DFT results

Task: estimate the HSE06 result for a (11-20)-oriented surface of β-sodium disulfide (4.5-Å-thick slab).
Answer: theoretical minimum direct energy gap 2.941 eV

Q: What does PBE0@PBE give for SnPb2Mg3Se6 (space group C2/m)?
A: The theoretical minimum direct energy gap is 1.814 eV.

Q: What does PBE give for BiSi2NbO8 (space group I-4m2)?
A: The theoretical minimum direct energy gap is 1.037 eV.

Q: What does HSE06 give for LaOI (lanthanum oxyiodide) (space group P4/nmm)?
A: The theoretical minimum direct energy gap is 4.558 eV.
As measured, it has a band gap of 4.82 eV (powder, diffuse reflectance).

Q: What does PBEsol+D3(BJ) give for a (11-20)-oriented surface of Ga2NAs (space group P3m1) (3.6-Å-thick slab)?
A: The theoretical minimum direct energy gap is 2.109 eV.

Q: What does HSE06@PBE give for the (11-20) surface of MgZnSe2 (space group R3m) (8.3 Å film)?
A: The theoretical minimum direct energy gap is 3.131 eV.

Q: What does PW91 give for a (010)-oriented surface of orthorhombic magnesium silicon nitride (space group Pna21) (16.2-Å-thick slab)?
A: The theoretical minimum direct energy gap is 3.225 eV.
Experiment gives MgSiN2 (Pna21) a smallest direct gap of 6.35 eV (film, optical transmittance).

Q: What does HSE06@PBE give for ordered Mg0.25Zn0.75O (space group Cm)?
A: The theoretical minimum direct energy gap is 3.128 eV.
Measurements on Mg0.25Zn0.75O (alloy, P63mc) find a band gap of 3.83 eV (film, optical absorption).

Q: What does LDA give for ordered W0.75Mo0.25S1.5Se0.5 (space group Cm)?
A: The theoretical minimum direct energy gap is 1.499 eV.

Q: What does PBE0@PBE give for a (110)-oriented surface of AlN (aluminum nitride) (space group F-43m) (15.6-Å-thick slab)?
A: The theoretical minimum direct energy gap is 4.882 eV.
Measurements on AlN (F-43m) find a smallest direct gap of 5.93 eV (film, spectroscopic ellipsometry).

Task: estimate the HSE06@PBE result for a (010)-oriented surface of ordered Ga0.5Al0.5As (space group Cm) (4.0-Å-thick slab).
Answer: theoretical minimum direct energy gap 2.690 eV

Task: estimate the PBEsol result for pyrite platinum diphosphide.
Answer: theoretical minimum direct energy gap 1.577 eV

Q: What does PBE0@PBE give for a (100)-oriented surface of Cd2ZnS3 (space group C2) (18.0-Å-thick slab)?
A: The theoretical minimum direct energy gap is 3.324 eV.

Q: What does r²SCAN+D3(BJ)-ATM give for a sheet of δ-GaSe (space group P63mc) (1 layer)?
A: The theoretical minimum direct energy gap is 2.645 eV.
As measured, GaSe (P63mc) has a band gap of 3.0 eV (film, 2 layers, 77 K, scanning tunnelling spectroscopy).

Task: estimate the PBE0@PBE result for a (110)-oriented surface of tetragonal silver thiogallate (6.0-Å-thick slab).
Answer: theoretical minimum direct energy gap 3.760 eV
Measurements on bulk AgGaS2 (chalcopyrite, I-42d) find a band gap of 2.7 eV (298 K).

Task: estimate the r²SCAN result for a two-dimensional structure of Ge4H (bromine replacing the outermost hydrogen).
Answer: theoretical minimum direct energy gap 0.240 eV

Task: estimate the HSE06+D3(BJ) result for a (11-20)-oriented surface of CuPt-ordered InSb0.5As0.5 (space group R3m) (9.1-Å-thick slab).
Answer: theoretical minimum direct energy gap 1.215 eV
In experiments on InSb0.5As0.5 (alloy, zinc blende, F-43m), the band gap is 0.11 eV (film, 5 K, magneto-infrared transmission).

Q: What does HSEsol give for a film with its surfaces parallel to the (100) planes of TiO2 (titanium dioxide) (about 12 Å thick, with selenium in place of the outermost oxygen)?
A: The theoretical minimum direct energy gap is 2.522 eV.

Task: estimate the HSE06 result for a (110)-oriented surface of rutile hafnia (space group P42/mnm) (13.8-Å-thick slab).
Answer: theoretical minimum direct energy gap 5.476 eV
Experimentally, bulk HfO2 (monoclinic, P21/c) has a smallest direct gap of 5.61 eV (powder, 300 K, diffuse reflectance).

Task: estimate the HSE06 result for a (11-20)-oriented surface of AlBAsSb (space group R3m) (7.8-Å-thick slab).
Answer: theoretical minimum direct energy gap 1.536 eV

Task: estimate the r²SCAN result for a (100)-oriented surface of ordered Zr0.25Hf0.75O2 (space group Cmmm) (6.8-Å-thick slab).
Answer: theoretical minimum direct energy gap 4.561 eV

Task: estimate the rSCAN result for a two-dimensional structure of Sb2Se3 (antimony triselenide) (space group Pnma) (1L).
Answer: theoretical minimum direct energy gap 1.073 eV
Experiment gives bulk Sb2Se3 (Pnma) a smallest direct gap of 1.22 eV.

Q: What does HSE06 give for a (11-20)-oriented surface of 9R-zinc sulphide (3.7-Å-thick slab)?
A: The theoretical minimum direct energy gap is 4.287 eV.
Experimentally, bulk ZnS (sphalerite, F-43m) has a band gap of 3.6 eV.

Q: What does HSE06@PBE give for a two-dimensional structure of ordered H2Cd0.5Zn0.5O2 (space group P2/m) (2 ML)?
A: The theoretical minimum direct energy gap is 3.966 eV.

Q: What does PBE0@PBE give for a two-dimensional structure of InBr (indium(I) bromide) (space group Cmcm) (1L)?
A: The theoretical minimum direct energy gap is 3.956 eV.
Experimentally, bulk InBr (Cmcm) has a smallest direct gap of 2.33 eV (2 K, polarised reflection).

Q: What does HSE06@PBE give for a two-dimensional structure of ZnGeBr6 (space group R3) (2 ML)?
A: The theoretical minimum direct energy gap is 2.443 eV.

Task: estimate the HSE06@PBE result for α-cristobalite silica.
Answer: theoretical minimum direct energy gap 7.326 eV
Experiment gives SiO2 (P42/mnm) an optical gap of 8.75 eV (single crystal, 290 K, optical absorption threshold).

Task: estimate the HSE06@PBE result for a (001)-oriented surface of SnS2 (tin disulfide) (space group Fd-3m) (5.2-Å-thick slab).
Answer: theoretical minimum direct energy gap 2.235 eV
When bulk SnS2 (P-3m1) is measured, the smallest direct gap is 2.88 eV (optical measurement).

Q: What does HSE06@PBE give for scheelite hafnium germanate?
A: The theoretical minimum direct energy gap is 6.318 eV.

Task: estimate the r²SCAN result for Lu2O3 (lutetia) (space group P-3m1).
Answer: theoretical minimum direct energy gap 5.060 eV
In the lab, Lu2O3 (cubic, Ia-3) shows a band gap of 5.8 eV.

Task: estimate the HSE06 result for a (110) film of ZnSe (about 8 Å thick, with S for the outermost Se).
Answer: theoretical minimum direct energy gap 3.074 eV

Task: estimate the HSE06+D3(BJ) result for the (11-20) surface of CdHgTe2 (space group P3m1) (9.2 Å film).
Answer: theoretical minimum direct energy gap 1.888 eV